formula & space group & case & method & remark & calculated bandgap energy [eV] & experiment \\
\hline
monoclinic ordered W0.5Mo0.5Te2 & Pm, no. 6 & +3% biaxial strain in the (001) plane, other dimensions held & PBE & - & 0.00 & - \\
Pb2CrMoTe6 & - & freestanding sheet & PBE & - & 0.00 & - \\
rock-salt BaO & Fm-3m & - & GW (G0W0 from PBE) & - & 3.29 & band gap 3.98 eV (NaCl structure, 2 K, direct, at X) \\
rhombohedral ordered In1.5Ga0.5O3 & R-3, no. 148 & R-3 order with 12% unlike pairs & WC & - & 0.99 & - \\
rhombohedral Ga3Sb2PAs4 & R3m, no. 160 & - & PBE & - & 0.00 & - \\
SnZrF6 & - & freestanding sheet, +1% biaxial strain in its plane & HSE06@PBE & - & 6.55 & - \\
trigonal ordered ZnS0.5Se0.5 & P3m1, no. 156 & +2% biaxial strain in the (11-20) plane & GLLB-SC & - & 2.23 & - \\
BSb & F-43m & - & GW (G0W0 from PBE) & - & 1.13 & - \\
GaN & P63/mmc & - & PBE0@PBE & - & 3.20 & GaN (wurtzite, P63mc): band gap 3.4 eV (optical) \\
corundum-type diindium trioxide & R-3c, no. 167 & +3% uniaxial strain along [0001] & PBE0@PBE & - & 3.30 & unstrained In2O3 (corundum (α), R-3c): optical gap 3.7 eV \\
trigonal Rb2PtGe2 & P-3m1, no. 164 & - & LAK & doubtful: the gap is so narrow that the bands may be crossed or inverted & 0.04 & - \\
HfS2 & P21/c & - & HSE06@PBE & - & 1.71 & HfS2 (1T octahedral layered, P-3m1): band gap 1.96 eV \\
trigonal Ga2AlN3 & P3m1, no. 156 & +1.5% biaxial strain in the (0001) plane & PBE & - & 2.10 & Ga2AlN3 (alloy, P63mc): band gap 4.09 eV (film, photoluminescence peak) \\
elpasolite caesium silver antimony chloride & - & -1% uniaxial strain along [001] & PBE+D3 & - & 1.34 & - \\
orthorhombic ordered Hf0.25Zr0.25Ti0.5O2 & C222, no. 21 & +2% biaxial strain in the (100) plane, other dimensions held & GLLB-SC & - & 4.32 & - \\
orthorhombic TiSi2O6 & C222, no. 21 & on the lattice of SnSi2O6 & SCAN & - & 4.54 & - \\
monoclinic MnFe4Pd5 & P2/m, no. 10 & - & PBEsol & - & 0.00 & - \\
CaAl2ZrO6 & P4/mmm & - & SCAN & - & 2.16 & - \\
RbFeTe2 & C2/c & - & HSE06 & - & 1.40 & - \\
tetragonal PtHgSb3 & I4mm, no. 107 & - & r²SCAN+SOC & - & 0.00 & - \\
monoclinic ordered Ga0.5Al1.5O3 & Cm, no. 8 & +1.6% uniaxial strain along [001], other dimensions held & HSE06@PBE & - & 5.52 & Ga0.5Al1.5O3 (alloy, R-3c): band gap 7.88 eV (film, XPS energy-loss onset) \\
cubic stannic sulfide & Fd-3m, no. 227 & +1% uniaxial strain along [110] & HSEsol & - & 1.93 & unstrained SnS2 (hexagonal, P-3m1): band gap 2.3 eV \\
tetragonal TiAu2 & I4/mmm, no. 139 & +1.6% biaxial strain in the (001) plane, other dimensions held & LDA & - & 0.00 & - \\
monoclinic ordered Hf0.25Zr0.5Ti0.25Si & Pm, no. 6 & +3% biaxial strain in the (001) plane & vdW-DF2 & - & 0.00 & - \\